We ran r2SCANh on monoclinic ordered Sn0.5Ge0.5O (space group Pc) and found that its computed band gap is 2.57 eV.

When orthorhombic Ag2SnTiS4(010) (space group Pmn21) (13.1 Å thick layer) is calculated with MVS, the computed band gap is 1.42 eV.

We ran DFT-LDA on C14 TiCr2(10-10) (4.2 Å thick layer) and found that its computed band gap is 0.00 eV.

When the (100) surface of HoPd2Si2 (space group I4/mmm) (4.1 Å film) is calculated with PBEsol+DMFT (remark: 4f levels left out), the computed band gap is 0.00 eV.

We ran sX-LDA on tetragonal Rb2OsO4(101) (space group I-42m) (15.2 Å thick layer) and found that its computed band gap is 1.89 eV.

We ran r2SCANh on tetragonal NaAgGa2Se4 (space group I-4) and found that its computed band gap is 2.12 eV.

When the (001) surface of NaCdSbS3 (space group C2/c) (16.5 Å film) is calculated with LAK, the computed band gap is 2.58 eV.

We ran HSE on the (110) facet of tetragonal CaMoO4 (calcium molybdenum oxide) (space group I41/amd) (5.2 Å thick layer) and found that its computed band gap is 5.63 eV. When bulk CaMoO4 (I41/a) is measured, the band gap is 3.87 eV (powder, optical band gap).

We ran HSEsol on the (110) surface of CaRhBi (space group Pnma) (7.9 Å film) and found that its computed band gap is 0.00 eV.

We ran GGA-PBEsol on monoclinic Sr2PtI(001) (space group P21/m) (9.0 Å thick layer) and found that its computed band gap is 0.00 eV.

We ran GGA-PBEsol on hexagonal Hf5MoN6(10-10) (space group P-62m) (9.2 Å thick layer) and found that its computed band gap is 0.00 eV.

When wurtzite-stannite Li2CdGeS4(110) (10.2 Å thick layer) is calculated with r²SCAN, the computed band gap is 3.05 eV. Experiment gives bulk Li2CdGeS4 (Pmn21) a band gap of 3.1 eV.